compound; symmetry; case; expt.; functional; remark; result
Hf2ZrSe6; R-3; -; -; r²SCAN+D3(BJ)+SOC; doubtful: it includes the strain energy of another functional's geometry; formation energy -1.56 eV/atom
AlInZn; P4/nmm; -; -; DFT (LDA); doubtful; density of states within about 0.4 eV of the Fermi level 0.337 states/eV per atom
Al7P2As3Sb2; R3m; -3% biaxial strain in the (10-10) plane; -; DFT-r2SCAN; -; volume 23.0 Å³/atom
Mg3S8Zn5; P3m1; -; -; PET-OMat-S (machine-learned potential); -; volume 21.3 Å³/atom
ReTiB2; Amm2; -; -; DFT (LDA); -; "density of states within about 0.2 eV of the Fermi level 0.431 states/eV per atom; mean Fermi velocity 4.619 10⁵ m/s"
C2Nb3P2Ti; P3m1; -; -; DFT-HSE06; -; lowest optical phonon at the zone centre (negative if imaginary) 136.1 cm⁻¹
Al8La3Sr; P3m1; -; -; DFT-HSE06; -; theoretical band gap 0.00 eV
LiNiScSi; F-43m; +2.4% biaxial strain in the (001) plane, other dimensions held; -; DFT-PBEsol; without LO-TO splitting; highest zone-center phonon 442 cm-1
Hg3Se2Te; P3m1; -; -; DFT-PBEsol; -; bulk modulus 48 GPa
Ga3Rh3Ti3V2W; Imm2; -; -; DFT (LDA); -; "density of states within about 0.4 eV of the Fermi level 0.810 states/eV per atom; spin polarisation near the Fermi level -0.39 %; largest spin moment on one atom 2.078 μB"
CuBS2; I-42d; -; -; DFT-PBEsol; -; "shear modulus (Hill average) 67.35 GPa; Young's modulus (Hill average) 171.8 GPa; elastic constant C11 191.1 GPa; elastic constant C12 98.70 GPa; elastic constant C13 97.31 GPa; elastic constant C33 180.3 GPa"
L12 Pd3Pt; Pm-3m; -1% biaxial strain in the (001) plane; -; PET-OMat-S (machine-learned potential); without LO-TO splitting; highest zone-center phonon 212 cm-1
Sc6Ga2O; Fm-3m; on the lattice of Sc6Al2O; -; DFT-r2SCAN; -; "electron-phonon coupling constant λ 0.629; electrons' mean free path at 300 K 2.107 nm"
Pd3Zn; P-6m2; -; -; optB86b-vdW; -; volume 14.6 Å³/atom
BaCl3S3Sr2Tl3; Cm; +1% biaxial strain in the (001) plane; -; DFT-PBEsol; -; static dielectric constant 10.7
Au4LaPd2; I4/mmm; -; -; DFT-PBEsol; -; "density of states within about 0.2 eV of the Fermi level 0.391 states/eV per atom; shear modulus (Hill average) 40.65 GPa; Young's modulus (Hill average) 111.4 GPa; elastic constant C11 191.1 GPa; elastic constant C12 144.3 GPa; elastic constant C13 97.33 GPa"
SrAl2O4; Pnma; -; -; DFT-r2SCAN; -; lowest optical phonon at the zone centre (negative if imaginary) 102.1 cm⁻¹
ZrGeO4 (zirconium germanate); I41/a; +3% biaxial strain in the (001) plane; -; LAK; -; theoretical band gap 4.32 eV
Ga2H6Sr; R3m; -; -; rVV10; -; volume 14.8 Å³/atom
Ti2Au2NiCuZn2; P-4m2; -; -; vdW-DF3-opt1; -; volume 14.4 Å³/atom
β-molybdenum disilicide; P6222; +1.2% biaxial strain in the (10-10) plane; unstrained MoSi2 (I4/mmm): volume 13.42 Å³/atom (diffraction); BEEF-vdW; -; volume 13.7 Å³/atom
AlBaGa2Mg; I-4m2; -; -; DFT (LDA); -; density of states within about 0.2 eV of the Fermi level 0.364 states/eV per atom
AgI4Li3; I-42m; -; -; PBEsol+D3(BJ); -; theoretical smallest direct gap 3.100 eV
AlGa2N4Sc; Pmm2; +3% uniaxial strain along [100], other dimensions held; -; HSE12s; -; theoretical band gap 3.73 eV